formula  space group  case  experiment  method  remark  result
Cu2Ga2Te3S  C2  -  -  hybrid DFT (HSE06)  -  calculated E<sub>g</sub>^dir 1.45 eV; calculated E<sub>gap</sub> with SO coupling 1.30 eV; density ρ 5.61 g/cc; energy relative to competing phases 29 meV atom⁻¹
InAsSe  Pbam  -  -  hybrid DFT (HSE06)  -  calculated E<sub>g</sub>^dir 1.59 eV; calculated E<sub>gap</sub> with SO coupling 1.54 eV; density ρ 5.03 g/cc; energy relative to competing phases 29 meV atom⁻¹
KLiZnO<sub>2</sub>  C2/m  -  -  hybrid DFT (HSE06)  -  calculated E<sub>g</sub>^dir 3.96 eV
Ag2HgSnTeSe3  P1  -  -  hybrid DFT (HSE06)  -  calculated E<sub>g</sub>^dir 0.52 eV
BaZr<sub>5</sub>O<sub>11</sub>  P2<sub>1</sub>/c  -  -  r2SCANh  -  calculated E<sub>g</sub>^dir 5.71 eV; calculated E<sub>gap</sub> with SO coupling 5.70 eV; density ρ 5.12 g/cc; energy relative to competing phases 88 meV atom⁻¹
monoclinic As2Se3  P21/c  -  optical gap = 2.0 eV (monoclinic, single crystal, 10 K, direct-transition fit to absorption edge); As2Se3 (phase not stated): smallest direct gap = 2.2 eV (single crystal, optical absorption and photoconduction)  hybrid DFT (HSE06)  -  calculated E<sub>g</sub>^dir 2.25 eV; calculated E<sub>gap</sub> with SO coupling 1.98 eV
Tl<sub>2</sub>Te<sub>3</sub>O<sub>7</sub>  P-1  -  -  hybrid DFT (HSE06)  -  calculated E<sub>g</sub>^dir 3.94 eV; calculated E<sub>gap</sub> with SO coupling 3.75 eV; density ρ 6.36 g/cc; energy relative to competing phases 2 meV atom⁻¹
Zn<sub>2</sub>MoO<sub>4</sub>(SeO<sub>3</sub>)  P2<sub>1</sub>  -  density = 4.545 g/cm³ (monoclinic, X-ray density)  hybrid DFT (HSE06)  -  calculated E<sub>g</sub>^dir 5.38 eV; density ρ 4.37 g/cc; energy relative to competing phases -3 meV atom⁻¹
AgMg2GaTe4  I-42m  -  -  r2SCAN+rVV10  -  calculated E<sub>g</sub>^dir 1.75 eV
Sr<sub>6</sub>ZrO<sub>8</sub>  Fm-3m  -  -  hybrid DFT (HSE06)  -  calculated E<sub>g</sub>^dir 5.32 eV
Ga4GeSb2Te  I-42m  -  -  hybrid DFT (HSE06)  -  calculated E<sub>g</sub>^dir 0.83 eV
CuHg<sub>2</sub>AlSe<sub>4</sub>  I-4  -  -  hybrid DFT (HSE06)  -  calculated E<sub>g</sub>^dir 0.83 eV
cubic perovskite RbMgF<sub>3</sub>  Pm-3m  -  -  hybrid DFT (HSE06)  -  calculated E<sub>g</sub>^dir 9.57 eV
DyAgTe<sub>2</sub>  P-42<sub>1</sub>m  -  -  HSEsol  4f levels left out  calculated E<sub>g</sub>^dir 1.47 eV
Cu3Ga3SiTe8  P-4  -  -  hybrid DFT (HSE06)  -  calculated E<sub>g</sub>^dir 1.70 eV; density ρ 5.61 g/cc; energy relative to competing phases 8 meV atom⁻¹
Cu<sub>2</sub>MgSiSe<sub>2</sub>S<sub>2</sub>  Pmn2<sub>1</sub>  -  -  DFT (r2SCAN)  -  calculated E<sub>g</sub>^dir 1.69 eV
BiMnS2Cl  Pnma  -  -  hybrid DFT (HSE06)  -  calculated E<sub>g</sub>^dir 2.89 eV; calculated E<sub>gap</sub> with SO coupling 2.04 eV
beta-GeTe  -  spin-restricted  -  rev-vdW-DF2  -  calculated E<sub>g</sub>^dir 0.33 eV
antiperovskite Mg<sub>3</sub>AsN  -  -  -  hybrid DFT (HSE06)  -  calculated E<sub>g</sub>^dir 2.31 eV; calculated E<sub>gap</sub> with SO coupling 2.23 eV; density ρ 3.62 g/cc; energy relative to competing phases -50 meV atom⁻¹
Ba4Ta2O9  P63/m  -  -  hybrid DFT (HSE06)  -  calculated E<sub>g</sub>^dir 5.62 eV
GeSeS  I2<sub>1</sub>2<sub>1</sub>2<sub>1</sub>  -  -  hybrid DFT (HSE06)  -  calculated E<sub>g</sub>^dir 2.90 eV
ZnBe<sub>3</sub>Se<sub>4</sub>  P-43m  -  -  hybrid DFT (HSE06)  -  calculated E<sub>g</sub>^dir 3.56 eV; calculated E<sub>gap</sub> with SO coupling 3.41 eV
NbBO4  I41/amd  -  density = 5.27 g/cm³ (zircon type, X-ray density)  hybrid DFT (HSE06)  -  calculated E<sub>g</sub>^dir 4.33 eV; density ρ 5.29 g/cc; energy relative to competing phases -27 meV atom⁻¹
Ge(TeO3)2  P21/c  -  -  r2SCANh  -  calculated E<sub>g</sub>^dir 5.39 eV; calculated E<sub>gap</sub> with SO coupling 5.25 eV; density ρ 5.13 g/cc; energy relative to competing phases -14 meV atom⁻¹
double perovskite La<sub>2</sub>MgZrO<sub>6</sub>  -  -  -  hybrid DFT (HSE06)  -  calculated E<sub>g</sub>^dir 5.95 eV
Ge<sub>2</sub>Te<sub>3</sub>  C2  -  -  HSE06+D3  -  calculated E<sub>g</sub>^dir 1.38 eV; density ρ 5.60 g/cc; energy relative to competing phases 67 meV atom⁻¹
AlSiCN  Pca2<sub>1</sub>  -  -  hybrid DFT (HSE06)  -  calculated E<sub>g</sub>^dir 4.33 eV; density ρ 3.25 g/cc; energy relative to competing phases 56 meV atom⁻¹
Mg<sub>2</sub>ZnSe<sub>2</sub>S  Cmc2<sub>1</sub>  -  -  hybrid DFT (HSE06)  -  calculated E<sub>g</sub>^dir 3.58 eV
CdZn<sub>4</sub>Se<sub>5</sub>  I-4  -  Cd0.2Zn0.8Se (alloy, zincblende, F-43m): band gap = 2.37 eV (film, 300 K, spectroscopic ellipsometry)  HSEsol  -  calculated E<sub>g</sub>^dir 2.12 eV; calculated E<sub>gap</sub> with SO coupling 1.98 eV; density ρ 5.47 g/cc; energy relative to competing phases 5 meV atom⁻¹
CuZn<sub>2</sub>F<sub>5</sub>  Cmcm  -  -  r2SCAN0  -  calculated E<sub>g</sub>^dir 3.22 eV; density ρ 4.98 g/cc; energy relative to competing phases 145 meV atom⁻¹
NaYP4O12  C2/c  -  -  hybrid DFT (HSE06)  -  calculated E<sub>g</sub>^dir 7.37 eV
BaAs2O6  P-31m  -  -  hybrid DFT (HSE06)  -  calculated E<sub>g</sub>^dir 5.76 eV